Computed values

formula; symmetry; case; theory; remark; result; measured
tribarium silicate; #140; substitutional tungsten impurity at the silicon site (WSi), 1 out of 4; HISS; -; "calculated widest gap near the Fermi level 2.944 eV; calculated gap between filled and empty levels 2.944 eV"; -
MgZn7S8; #156; -; N12; -; "calculated widest gap near the Fermi level 2.772 eV; calculated gap between filled and empty levels 2.772 eV"; -
InGa3Al3Sb7; #44; -; SOGGA11-X; -; "calculated widest gap near the Fermi level 2.429 eV; calculated gap between filled and empty levels 2.429 eV"; -
K2AuAsS4; #11; -; r²SCAN+D4; -; "calculated widest gap near the Fermi level 1.139 eV; calculated gap between filled and empty levels 1.139 eV"; -
rutile titanium(IV) oxide; #136; substitutional selenium impurity at the oxygen site (SeO), 1 out of 32; GW (G0W0 from r²SCAN); -; "calculated widest gap near the Fermi level 2.825 eV; calculated gap between filled and empty levels 2.825 eV"; undoped TiO2 (rutile, P42/mnm): band gap 3.0 eV
Sr3Sc2O6; #139; substitutional barium impurity at the strontium site (BaSr) (8-fold site), 1 out of 9; DD-r²SCANH; -; "calculated widest gap near the Fermi level 4.683 eV; calculated gap between filled and empty levels 4.683 eV"; -
indium(II) sulfide; #58; substitutional tellurium impurity at the indium site (TeIn), 1 out of 16; hybrid DFT (HSE06); -; "calculated widest gap near the Fermi level 1.358 eV; calculated gap between filled and empty levels 0.000 eV"; undoped InS (orthorhombic, Pnnm): band gap 1.9 eV
GaAlSb2; #122; -; DD-PBE0; -; "calculated widest gap near the Fermi level 1.138 eV; calculated gap between filled and empty levels 1.138 eV"; -
YScInN3; P2/m; P substituting for N (next to 3 In, 1 Sc and 2 Y), 1 in 12; DD-RSH-CAM+SOC; -; "calculated widest gap near the Fermi level 2.022 eV; calculated gap between filled and empty levels 2.022 eV"; -
NaBTiO4; #82; substitutional indium impurity at the boron site (InB), 1 out of 5; DFT (LDA); -; "calculated widest gap near the Fermi level 3.612 eV; calculated gap between filled and empty levels 3.612 eV"; -
La3Y2LuO9; #156; neutral lutetium on the yttrium site (LuY) (site 1 of 2), 30-atom simulation cell; DFT (PBEsol); -; "calculated widest gap near the Fermi level 1.754 eV; calculated gap between filled and empty levels 1.754 eV"; -
Sn2TiO4; #135; -; SCAN+rVV10; -; "calculated widest gap near the Fermi level 1.352 eV; calculated gap between filled and empty levels 1.352 eV"; band gap 1.5 eV (powder, surface photovoltage spectroscopy)
LaZn3N3; #194; neutral nitrogen vacancy (VN) (3-fold site), 42-atom simulation cell; hybrid DFT (HSE06); -; "calculated widest gap near the Fermi level 0.770 eV; calculated gap between filled and empty levels 0.000 eV"; -
Hf2Ti2S5Se3; Pm; Te substituting for Se (site 1 of 3), 1 in 6; LC-ωPBE+SOC; -; "calculated widest gap near the Fermi level 4.549 eV; calculated gap between filled and empty levels 4.549 eV"; -
Cd8S4SeTe3; #6; substitutional arsenic impurity at the sulfur site (AsS) (site 2 of 4), 1 out of 8; r²SCAN+D4; -; "calculated widest gap near the Fermi level 0.647 eV; calculated gap between filled and empty levels 0.000 eV"; -
silicon(IV) sulfide; -; 2D form; HISS; -; "calculated widest gap near the Fermi level 2.811 eV; calculated gap between filled and empty levels 2.811 eV"; -
Hg2Zn5S6Se; P1; neutral Hg vacancy (next to 4 S), 28-atom cell; hybrid DFT (HSE06); doubtful: the run may have ended in a false, metastable or unconverged electronic or spin state; "calculated widest gap near the Fermi level 2.038 eV; calculated gap between filled and empty levels 0.000 eV"; -
Rb2VF4; I4/mmm; Cs substituting for Rb, 1 in 8; DSH; -; "calculated widest gap near the Fermi level 6.605 eV; calculated gap between filled and empty levels 6.605 eV; net spin moment of the cell 0.000 μB; largest spin moment on one atom 2.490 μB"; -
W3MoS3Te5; P1; -; r²SCAN+rVV10; -; "calculated widest gap near the Fermi level 0.571 eV; calculated gap between filled and empty levels 0.571 eV"; -
K2NiF4-type dipotassium tetrafluorozincate; -; neutral zinc vacancy (VZn), 35-atom simulation cell; r²SCANh; -; "calculated widest gap near the Fermi level 6.260 eV; calculated gap between filled and empty levels 0.000 eV; net spin moment of the cell 2 μB; largest spin moment on one atom 0.146 μB"; -
SnGeTe2; C2; neutral Sn vacancy (site 1 of 3), 36-atom cell; DFT (PBEsol); -; "calculated widest gap near the Fermi level 0.208 eV; calculated gap between filled and empty levels 0.000 eV"; -
Bi2SSeCl2; #156; substitutional yttrium impurity at the bismuth site (YBi) (next to 3 Cl and 3 Se), 1 out of 8; rev-vdW-DF2; -; "calculated widest gap near the Fermi level 1.390 eV; calculated gap between filled and empty levels 1.390 eV"; -
BaNCOI; #62; -; hybrid DFT (HSE06); -; "calculated widest gap near the Fermi level 5.652 eV; calculated gap between filled and empty levels 5.652 eV"; -
W3Se2Te4; #156; substitutional arsenic impurity at the selenium site (AsSe) (site 2 of 2), 1 out of 8; DD-RSH-CAM; doubtful; "calculated widest gap near the Fermi level 0.295 eV; net spin moment of the cell 0.000 μB; largest spin moment on one atom 0.001 μB"; -